CaPt2In (P6_3/mmc) by rev-vdW-DF2 => mean density of states in a window of roughly ±0.2 eV centred on EF 0.408 states/eV per atom
Ba3Ag2Sn2, slab cut parallel to the (001) plane, ≈8-Å-thick layer with the outermost Sn substituted by In, indices in the ordered crystal's lattice basis by HSEsol => work function 2.62 eV
SnGeSSe (P21/m), sheet, 2 layers by rev-vdW-DF2 => electron affinity χ 4.04 eV
anti-CdI2-type Ti2O, Bi dopant on a Ti site (Bi(Ti)), 1 of 18 replaced by PBEsol => energy of substitution 3.46 eV
Ba5CaSi12 (C2/m), far pair by PET-OMat-S (machine-learned potential) (remark: doubtful: the result may have an error that comes from the set-up or the analysis) => E(pair) − E(isolated defects) -0.009 eV
(100)-oriented Hf3C2O surface (C2/m), 9.7 Å thick film by v2-sregTM => mean density of states in a window of roughly ±0.2 eV centred on EF 0.527 states/eV per atom
BaSrPd2P2 (P-3m1) by PBEsol => mean density of states in a window of roughly ±0.4 eV centred on EF 0.562 states/eV per atom
Mg6ZnAl (P-6m2) by LDA => mean density of states in a window of roughly ±0.4 eV centred on EF 0.356 states/eV per atom
Zr6FeZn (C2/m), neutral Zn-site vacancy (V(Zn)), relative to the pure elements, supercell of 32 atoms by r²SCAN+rVV10 (remark: doubtful: it includes the strain energy of another functional's geometry) => E_f 1.49 eV
MgPb3S2Se2 (R-3m) by PBEsol => VRH shear modulus G 29.29 GPa, isotropic Young's modulus in the Voigt–Reuss–Hill (VRH) scheme 75.56 GPa, stiffness matrix element C11 90.17 GPa, stiffness matrix element C12 40.49 GPa, stiffness matrix element C13 46.49 GPa, stiffness matrix element C33 92.18 GPa
HfZrTa2Se8, 2D form by HSE06 => mean density of states in a window of roughly ±0.4 eV centred on EF 0.325 states/eV per atom
Ta5W (Cmmm), (010) surface, 20.8 Å film by r²SCAN+SOC => work function 4.87 eV
SrPdSb (P63/mmc), (11-20) surface, 11.2 Å film by LDA (remark: doubtful: it includes the strain energy of another functional's geometry) => γ_surf 1.04 J/m^2
CaZnGe (P63/mmc) by r²SCAN => unit cell dimension a 4.257 Å, c lattice constant 8.263 Å
Ti6ZnBi (Pm-3), Ge dopant on a Bi site (Ge(Bi)), 1 of 4 replaced by HSE06 => mean density of states in a window of roughly ±0.4 eV centred on EF 0.942 states/eV per atom
(100)-oriented Mg3Hf2TiN6 surface (C2/m), 6.6 Å thick film by HSEsol (remark: doubtful: it includes the strain energy of another functional's geometry) => γ_surf 1.31 J/m^2
Hf3Co4Ge2Si2 (C2/m), Sc dopant on a Hf site (Sc(Hf)) (6-fold site), 1 of 9 replaced by r²SCAN => unit cell dimension a 7.486 Å, b 12.73 Å, c lattice constant 3.744 Å, avg. dopant–NN distance (6 neighbors) 2.712 Å, relative change in volume per atom 0.191 %
ScIn6GaN8 (C2/m) by HSE06 => calculated largest spacing between adjacent energy levels near the Fermi level 1.304 eV, calculated energy separation between the highest filled and lowest empty states 1.304 eV
Y4Au3Al (Pmm2), Zn dopant on an Au site (Zn(Au)) (site 1 of 3), 1 of 12 replaced by PBEsol => energy of substitution 1.07 eV
(311)-oriented fcc Pd surface, 8.2 Å thick film by r²SCAN => γ_surf 1.81 J/m^2; vs lab value: Pd (fcc, Fm-3m): mean surface energy = 2.1 J/m²
La8AsTe4S3 (R-3m), neutral As-on-S antisite (As(S)), relative to the pure elements, supercell of 32 atoms by LDA (remark: doubtful: it includes the strain energy of another functional's geometry) => E_f 1.09 eV
(001)-oriented SnO2 surface (Fd-3m), 9.0 Å thick film by HSE06@PBE => electron affinity χ 4.88 eV; vs lab value: SnO2 (P42/mnm): electron affinity = 4.45 eV
Li2SnS3 (C2/c), neutral native S interstitial (S(i)), supercell of 24 atoms by BEEF-vdW => calculated largest spacing between adjacent energy levels near the Fermi level 1.173 eV, calculated energy separation between the highest filled and lowest empty states 1.173 eV; vs lab value: undoped Li2SnS3 (C2/c): band gap = 2.38 eV
X2-Sc2SiO5 (C2/c), neutral Si interstitial, 32-atom cell, from the pure elements by PET-OMAD-S (machine-learned potential) => E_f 4.89 eV